Calculated properties

In the lab, unstrained AlAs (F-43m) shows a smallest direct gap of 3.13 eV (Γ point). According to GW (G0W0@PBEsol), AlAs (aluminum arsenide) (under biaxial strain of +1.6% in the (110) plane) has a computed minimum direct energy gap of 2.576 eV.
According to LDA, a sheet of HfPtSe3Te (+1.6% biaxial strain in its plane) (remark: doubtful: the gap is so narrow that the bands may be crossed or inverted) has a computed minimum direct energy gap of 0.311 eV.
According to HSE06@PBE, SnZr5N8 (tin zirconium nitride) [F-43m, no. 216] has a computed minimum direct energy gap of 2.048 eV.
Measurements on AlN (F-43m) find a smallest direct gap of 5.93 eV (film, spectroscopic ellipsometry). At the PBE+D3(BJ) level, B1 AlN shows a computed minimum direct energy gap of 5.753 eV.
At the HSE level, BaCaHfTiO6 [I-4, no. 82] (at 10 gigapascals) shows a computed minimum direct energy gap of 4.589 eV.
Experiment gives SnO2 (rutile, P42/mnm) a band gap of 3.5 eV. According to HSE06@PBE, SnO2 (tin oxide) [R32, no. 155] has a computed minimum direct energy gap of 3.725 eV.
At the LDA level, ScAlN2 (scandium aluminum nitride) [I41/amd, no. 141] shows a computed minimum direct energy gap of 0.858 eV.
According to PBE+D3(BJ), WPtS4 (tungsten platinum sulfide) [C2/m, no. 12] (at 3 gigapascals) has a computed minimum direct energy gap of 0.416 eV.
In experiments on MgTe (F-43m), the band gap is 3.6 eV. According to GGA-PBEsol, zinc-blende MgTe has a computed minimum direct energy gap of 2.361 eV.
At the LDA+U level, PbZrO3 [Pm-3m] (on the lattice of PbTiO3) shows a computed minimum direct energy gap of 2.369 eV.
According to GGA-PBE, Y2Ga3Al3N8 (yttrium gallium aluminum nitride) [Pm, no. 6] (using the In2Ga3Al3N8 cell parameters) has a computed minimum direct energy gap of 2.461 eV.
Experimentally, AlSb (F-43m) has a smallest direct gap of 2.2 eV (Gamma-point gap). According to WC, wurtzite AlSb has a computed minimum direct energy gap of 0.984 eV.
According to PBE+D3, SrCd2As2 (strontium cadmium arsenide) [P-3m1, no. 164] has a computed minimum direct energy gap of 0.279 eV.
At the GLLB-SC level, Ta3NbN4O4 [Cm] (-3% biaxial strain in the (100) plane, other dimensions held) shows a computed minimum direct energy gap of 3.971 eV.
Experimentally, HgSe (F-43m) has a band gap of 0.0 eV (zero-gap material). According to GW (G0W0@PBE), HgSe (mercury selenide) [P3221, no. 154] has a computed minimum direct energy gap of 1.970 eV.
At the PBE0@PBE level, Ca2Cd2SbAsI2 [Fmm2, no. 42] shows a computed minimum direct energy gap of 2.646 eV.
Experiment gives SiO2 (P42/mnm) an optical gap of 8.75 eV (single crystal, 290 K, optical absorption threshold). At the GGA-PBE level, β-quartz SiO2 shows a computed minimum direct energy gap of 6.859 eV.
According to GGA-PBE, LaYSc2O6 (lanthanum yttrium scandium oxide) [R32, no. 155] has a computed minimum direct energy gap of 3.941 eV.
At the rev-vdW-DF2 level, B2NP [P-6m2, no. 187] shows a computed minimum direct energy gap of 0.567 eV.
At the HSE06@PBE level, a two-dimensional crystal of CaI2 (calcium iodide) shows a computed minimum direct energy gap of 5.795 eV.
Measurements on GaP (P63mc) find a band gap of 2.19 eV (nanostructure, film, 10 K, photoluminescence excitation). According to PBE0@PBE, wurtzite GaP [P63mc] has a computed minimum direct energy gap of 2.697 eV.
According to LDA, KLaTi2O6 (potassium lanthanum titanium oxide) [Amm2, no. 38] has a computed minimum direct energy gap of 2.430 eV.
At the r²SCAN level, Zn4SeS3 [P-43m, no. 215] shows a computed minimum direct energy gap of 2.401 eV.
In experiments on unstrained SrTiO3 (perovskite, Pm-3m), the smallest direct gap is 3.75 eV (ellipsometry). According to GW (G0W0@PBE), cubic SrTiO3 [Pm-3m, no. 221] (under biaxial strain of +1.6% in the (110) plane) has a computed minimum direct energy gap of 3.473 eV.